Formula  Space group  System  Method  Remark  Result  expt.
alpha-V₂O₅  -  silicon-for-vanadium substitution  r2SCAN+rVV10 with HSE06 band edges  -  unpaired-electron count n_unp at a net charge of +1 0.00  -
NbP (001) (I4₁md)/AlF₃ (101̄4) (R3̄c) junction  -  -  r2SCAN+rVV10  this method failed a lab check: work of separation  work of separation per unit area 0.19 J m-2  -
CuNbO3  C2/m  Nb on Cu's site, site 4g at 0 0.15 0, in the growth that favours it most  r2SCAN with HSE06 band edges  further charges may be stable  formation energy ΔE_f with the Fermi level at the center of the bandgap 4.08 eV  -
Ruddlesden-Popper Ba2SnO4  I4/mmm  holes  HSE06 with spin–orbit coupling  -  (S²σ/τ)_max at T = 300 K 26 ×10¹⁰ W/(m K² s); (S²σ/τ)_max at T = 600 K 41 ×10¹⁰ W/(m K² s); (S²σ/τ)_max at T = 900 K 47 ×10¹⁰ W/(m K² s)  -
Pt₂Bi₅  C2/c, #15  -  r2SCAN+rVV10  -  platinum electric field gradient (V_zz) -1.82 ×10²¹ V/m²; EFG asymmetry parameter η at the Pt site 0.32  -
Sr₂Ir₂Ge₂B  C2/m, #12  -  r2SCAN meta-GGA  -  Ir quadrupolar coupling constant C_Q (absolute value) 98.1 MHz; highest pure quadrupole resonance frequency of iridium 49.6 MHz  -
Ag2HgSnSeS3  Cm  -  r2SCAN+rVV10  -  u_rms(S) along a at 298 K 0.168 Å; root mean square displacement (RMSD) of S along the crystallographic b axis at 298 K 0.156 Å; 298 K rms displacement ⟨u_c²⟩^(1/2) of sulfur atoms 0.152 Å  -
MnNiPd₆  P4/mmm, #123  -  r2SCAN meta-GGA  -  ρλ product along the least favorable axis 9.60 ×10⁻¹⁶ Ω m²; current spin polarization 46 %  -
half-Heusler HoNiSb  -  on the r2SCAN structure  G0W0 from HSE06  4f levels left out  calculated E_gap 0.65 eV  band gap = 0.15 eV (thermal activation gap)
MgB₉N  R3̄m, #166  vacancy on the boron sublattice, site 18h at 0.11 0.89 0.54  HSE06 hybrid DFT  -  (-1/-2) thermodynamic transition level above the valence band edge 2.02 eV; (-1/-2) thermodynamic transition level below the conduction band edge 0.35 eV  -
C₆Fe₆₅P₁₈Sc₁₁ glass  -  -  r2SCAN meta-GGA  a learned potential made the glass; the density missed its lab check  mean coordination by solid-angle shells 11.585; mean bond length by solid-angle shells 2.598 Å  -
Sc₅ZrC₄  C2/m, #12  -  r2SCAN meta-GGA  -  formation energy per atom -0.67 eV/atom  -
MnP₂S₈  P1̄, #2  -  r2SCAN+rVV10  -  m_h at 23° to the (100) plane normal 1.2 m_0; hole effective mass at 20° from [101̄] 1.6 m_0; effective hole mass along a direction 12 degrees from the crystallographic b axis 7.2 m_0  -
Ca₃Pt₂Sb₃  Cmcm, #63  -  r2SCAN meta-GGA  -  platinum electric field gradient (V_zz) 13.4 ×10²¹ V/m²; EFG asymmetry parameter η at the Pt site 0.25  -
Ir2AuB2  I4/mmm  193Ir Mössbauer spectrum  r2SCAN meta-GGA  -  quadrupolar splitting for Ir 1.47 mm/s; iridium electric field gradient (V_zz) 9.55 ×10²¹ V/m²; EFG asymmetry parameter η at the Ir site 0.00  -
CsHg₂UI₆  R3̄, #148  -  r2SCAN+U  -  Hg quadrupolar coupling constant C_Q (absolute value) 17.9 MHz; highest pure quadrupole resonance frequency of mercury 8.95 MHz  -
SnGeTe₂  R3m, #160  -  HSE06 with spin–orbit coupling  -  Seebeck coefficient at zero doping and 300 K with 1/τ(E) ∝ DOS(E) -2 μV/K  -
CaIrAl₂  Cmcm, #63  -  r2SCAN meta-GGA  -  Ir quadrupolar coupling constant C_Q (absolute value) 318 MHz; highest pure quadrupole resonance frequency of iridium 160 MHz  -
C₂₆H₁₂N₄S₂  P1̄, #2  -  r2SCAN+rVV10 shifted to the HSE06 gap  -  α at 589 nm (direct transitions only) 42 per μm  -
Na₂CaMnF₆  R3, #146  -  r2SCAN with spin–orbit coupling  -  μ_orb of Mn (spins ∥ c) 0.002 Bohr magnetons; orbital moment of Mn for a-axis magnetisation 0.002 Bohr magnetons  -
bcc Rb  -  -  vdW-DF-cx  -  shear modulus of a randomly oriented polycrystal 0.957 GPa; Young's modulus (isotropic average) 2.56 GPa; aggregate Poisson's ratio 0.338; second-order elastic constant C11 3.0 GPa; second-order elastic constant C12 2.5 GPa; second-order elastic constant C13 2.5 GPa  shear modulus = 0.91 GPa (bcc, 298 K, annealed), Young's modulus = 2.35 GPa (bcc), Poisson's ratio = 0.292 (bcc), C11 = 3 GPa (bcc, 298 K), C12 = 2.44 GPa (bcc)
NaCu2(SeO4)2(OH)2  C2/m  -  r2SCAN shifted to the HSE06 gap  -  birefringence at a wavelength of 589 nm 1.039  -
La2CrPdAs2O2  P-4m2  -  r2SCAN meta-GGA  -  elastic stiffness C66 26.0 GPa  -
MgTi₂O₂(PO₄)₂  P2₁/c, #14  niobium-for-titanium substitution  r2SCAN with HSE06 band edges  further charges may be stable  (+1/0) thermodynamic transition level above the valence band edge 4.18 eV; (+1/0) thermodynamic transition level below the conduction band edge 0.89 eV  -
SrCr10O15  Cmce  -  r2SCAN+U shifted to the HSE06 gap  -  α at 589 nm (direct transitions only) 7.4 per μm  -
Cu₃Au₃Zn  P6₃/m, #176  -  r2SCAN meta-GGA  -  gold electric field gradient (V_zz) -4.52 ×10²¹ V/m²; EFG asymmetry parameter η at the Au site 0.39  -
NbV₂Ir  Ama2, #40  -  r2SCAN meta-GGA  -  iridium electric field gradient (V_zz) -1.35 ×10²¹ V/m²; EFG asymmetry parameter η at the Ir site 0.03  -
La₂Pt₃AuSn₄  P4̄m2, #115  -  r2SCAN meta-GGA  -  gold electric field gradient (V_zz) -9.44 ×10²¹ V/m²; EFG asymmetry parameter η at the Au site 0.00  -
GdNb₂O₆  P1̄, #2  -  r2SCAN shifted to the HSE06 gap  -  direct absorption onset at α = 10 μm⁻¹ 1.35 eV; α at 589 nm (direct transitions only) 13 per μm  -
Rb₂NaAuF₆  I4/m, #87  -  r2SCAN meta-GGA  -  gold electric field gradient (V_zz) -37.3 ×10²¹ V/m²; EFG asymmetry parameter η at the Au site 0.00; Au quadrupolar coupling constant C_Q (absolute value) 494 MHz; highest pure quadrupole resonance frequency of gold 247 MHz  -
I41md NbAs(001) on P63/mmc Al5C3N(0001)  -  -  r2SCAN+rVV10 with HSE06 band edges  this method failed a lab check: a barrier's change between two metals on one substrate  Φ_Bn 1.61 eV; Φ_Bp 0.69 eV  -
MnSnSb  Fddd, #70  -  r2SCAN with spin–orbit coupling  -  μ_orb of Mn (spins ∥ c) 0.044 Bohr magnetons; μ_orb of Sb (spins ∥ c) 0.009 Bohr magnetons; μ_orb of Mn (spins ∥ b) 0.029 Bohr magnetons; μ_orb of Sb (spins ∥ b) 0.003 Bohr magnetons  -